DFT results

## Y2LaO4 (space group Cmcm), +1.5% biaxial strain in the (001) plane
HSE results
remark: doubtful: the average over energy may be far from the value at the Fermi level itself, and can even change the other way
density of states within about 0.4 eV of the Fermi energy: 0.147 states/eV per atom

## GaAlNi3V (space group P4mm)
GGA-PBEsol results
atomic volume: 11.7 Å³ per atom

## Al3Pt2 (space group P-3m1), +1% uniaxial strain along [11-20]
HSE12s results
density of states within about 0.2 eV of the Fermi energy: 0.154 states/eV per atom

## GaCo4Mn3 (space group I4/mmm)
r²SCAN results
density of states within about 0.4 eV of the Fermi energy: 0.828 states/eV per atom
spin polarization near the Fermi level: 22.02 %
maximum local spin moment: 3.092 μB
ΔE vs. P4/mmm order: 11.09 meV per atom

## MgAg2SnS4 (space group P-42m)
LDA results
harmonic average of the effective mass of holes over crystal directions: 0.265 m_0

## CoMoTaTi (space group Imm2)
LDA results
magnetic moment per atom: 0.00 μ_B/atom

## CuRuMg2 (space group P4/mmm), +3% biaxial strain in the (110) plane
HSE results
calculated E_g: 0.00 eV

## ZrGeO4 (space group Cmmm)
SevenNet-0 (machine-learned potential) results
atomic volume: 11.5 Å³ per atom
measured: ZrGeO4 (I41/a): volume = 10.41 Å³/atom (diffraction)